Relaxed structures from a DFT study of Cd on Sb's site in Sb2S3 (Pnma)

They can include metastable forms and reference structures, such as a clean host or a free molecule. Learned potentials proposed many of the starting structures, and made any amorphous part.

A periodic cell (CdS36Sb23, charge -1), relaxed in HSE06:
60
Lattice="0 0 -11.2231 0 -11.4668 0 -11.522 0 0" pbc="T T T"
Sb -5.751 -6.975 -10.513
Sb -9.646 -6.956 -10.431
Sb -1.857 -6.957 -10.43
S -9.624 -1.465 -10.16
S -1.944 -1.464 -10.157
S -5.782 -1.462 -10.132
S -5.764 -9.235 -9.597
S -9.601 -9.222 -9.542
S -1.924 -9.219 -9.524
Sb -7.699 -2.542 -8.889
Sb -3.863 -2.544 -8.892
Sb -0.02 -2.537 -8.914
S -11.519 -6.366 -8.773
S -7.663 -6.316 -8.769
S -3.865 -6.308 -8.777
S -7.712 -0.555 -7.373
S -3.836 -0.56 -7.371
S -0.011 -0.56 -7.383
Sb -7.653 -8.231 -7.126
Sb -3.859 -8.225 -7.135
Cd -0.006 -7.983 -6.75
S -9.61 -3.431 -6.59
S -5.77 -3.41 -6.634
S -1.916 -3.431 -6.586
S -5.753 -7.157 -5.923
S -9.336 -7.117 -5.783
S -2.184 -7.097 -5.789
Sb -9.608 -1.167 -5.651
Sb -5.778 -1.197 -5.609
Sb -1.95 -1.167 -5.648
Sb -7.686 -4.539 -4.851
Sb -3.82 -4.536 -4.851
S -0.006 -9.884 -4.76
Sb -11.512 -4.511 -4.847
S -7.69 -10.059 -4.556
S -3.86 -10.063 -4.565
S -7.674 -2.27 -3.893
S -3.858 -2.265 -3.894
S -0.004 -2.285 -3.87
Sb -1.973 -8.958 -3.338
Sb -9.576 -8.944 -3.333
Sb -5.774 -9.011 -3.229
S -5.755 -5.18 -3.107
S -9.585 -5.146 -3.12
S -1.927 -5.145 -3.122
S -9.654 -10.954 -1.828
S -5.765 -11.002 -1.774
S -1.884 -10.957 -1.825
Sb -9.576 -3.168 -1.582
Sb -5.746 -3.208 -1.588
Sb -1.915 -3.166 -1.585
S -7.684 -8.099 -1.086
S -3.845 -8.093 -1.079
S -0.006 -8.046 -1.021
S -11.505 -4.25 -0.365
S -7.665 -4.27 -0.333
S -3.82 -4.268 -0.333
Sb -0.007 -10.29 -0.058
Sb -7.725 -10.301 -0.043
Sb -3.819 -10.297 -0.035

A periodic cell (CdS36Sb23, charge +1), relaxed in DD-RSH-CAM:
60
Lattice="0 0 -11.2231 0 -11.4668 0 -11.522 0 0" pbc="T T T"
Sb -3.876 -10.254 -11.179
Sb -1.985 -6.845 -10.587
Sb -5.904 -6.858 -10.439
Sb -9.652 -7.042 -10.235
S -9.614 -1.45 -10.168
S -5.796 -1.429 -10.17
S -1.946 -1.403 -10.176
S -2.01 -9.127 -9.613
S -5.642 -9.134 -9.475
S -9.811 -9.224 -9.189
Sb -7.7 -2.518 -8.894
Sb -3.861 -2.464 -8.893
Sb -0.034 -2.469 -8.904
S -3.904 -6.185 -8.84
S -7.628 -6.312 -8.657
S -0.523 -6.096 -8.551
Sb -3.775 -8.249 -7.54
S -7.69 -0.555 -7.351
S -3.86 -0.498 -7.345
S -0.004 -0.491 -7.328
Sb -7.528 -8.322 -7.025
Cd -11.105 -8.961 -6.922
S -1.326 -7.07 -6.915
S -9.61 -3.434 -6.616
S -5.752 -3.429 -6.606
S -1.917 -3.376 -6.617
S -5.589 -7.218 -5.942
S -9.354 -7.267 -5.837
Sb -9.602 -1.213 -5.579
Sb -5.803 -1.186 -5.629
Sb -1.946 -1.166 -5.592
Sb -7.712 -4.568 -4.877
Sb -3.877 -4.525 -4.871
Sb -0.002 -4.537 -4.873
S -7.66 -10.082 -4.596
S -11.457 -10.027 -4.559
S -3.857 -9.947 -4.442
S -7.697 -2.315 -3.88
S -3.837 -2.298 -3.871
S -0.006 -2.298 -3.88
Sb -9.558 -8.871 -3.451
Sb -5.799 -8.86 -3.375
S -9.61 -5.206 -3.139
S -5.751 -5.178 -3.146
S -1.911 -5.227 -3.142
Sb -2.004 -8.907 -3.044
S -1.862 -10.968 -1.75
S -9.602 -10.907 -1.773
S -5.919 -10.829 -1.733
Sb -9.592 -3.252 -1.571
Sb -1.9 -3.261 -1.587
Sb -5.756 -3.214 -1.588
S -3.848 -8.097 -1.164
S -11.497 -8.034 -0.95
S -7.912 -7.97 -0.722
S -11.511 -4.314 -0.285
S -7.654 -4.315 -0.323
S -3.832 -4.281 -0.33
Sb -7.767 -10.377 -0.102
Sb -0.019 -10.308 -0.032

A periodic cell (CdS36Sb23, charge -1), relaxed in DD-RSH-CAM:
60
Lattice="0 0 -11.2231 0 -11.4668 0 -11.522 0 0" pbc="T T T"
Sb -5.751 -6.973 -10.515
Sb -9.645 -6.952 -10.435
Sb -1.858 -6.953 -10.434
S -9.625 -1.463 -10.164
S -1.945 -1.461 -10.161
S -5.783 -1.46 -10.135
S -5.763 -9.236 -9.594
S -9.603 -9.22 -9.54
S -1.923 -9.218 -9.522
Sb -7.7 -2.545 -8.89
Sb -3.864 -2.548 -8.893
Sb -0.021 -2.54 -8.916
S -11.52 -6.354 -8.778
S -7.663 -6.313 -8.767
S -3.864 -6.304 -8.775
S -7.713 -0.554 -7.376
S -3.836 -0.558 -7.374
S -0.011 -0.557 -7.384
Sb -7.652 -8.232 -7.123
Sb -3.859 -8.226 -7.132
Cd -0.005 -8.007 -6.768
S -9.61 -3.434 -6.591
S -5.77 -3.412 -6.635
S -1.915 -3.434 -6.587
S -5.753 -7.155 -5.918
S -9.337 -7.117 -5.778
S -2.182 -7.097 -5.785
Sb -9.608 -1.166 -5.649
Sb -5.779 -1.194 -5.61
Sb -1.95 -1.166 -5.646
Sb -7.686 -4.54 -4.852
Sb -3.82 -4.537 -4.851
S -0.006 -9.892 -4.758
Sb -11.512 -4.513 -4.848
S -7.69 -10.061 -4.559
S -3.861 -10.065 -4.569
S -7.673 -2.267 -3.892
S -3.858 -2.262 -3.893
S -0.004 -2.283 -3.868
Sb -1.973 -8.956 -3.339
Sb -9.576 -8.942 -3.334
Sb -5.775 -9.008 -3.229
S -5.754 -5.182 -3.104
S -9.585 -5.147 -3.118
S -1.926 -5.146 -3.12
S -9.653 -10.956 -1.827
S -5.765 -11.005 -1.773
S -1.885 -10.96 -1.825
Sb -9.574 -3.163 -1.581
Sb -5.745 -3.205 -1.585
Sb -1.914 -3.162 -1.583
S -7.684 -8.098 -1.087
S -3.846 -8.092 -1.079
S -0.006 -8.043 -1.022
S -11.504 -4.25 -0.362
S -7.664 -4.272 -0.328
S -3.818 -4.27 -0.328
Sb -0.007 -10.291 -0.056
Sb -7.724 -10.304 -0.04
Sb -3.82 -10.3 -0.033
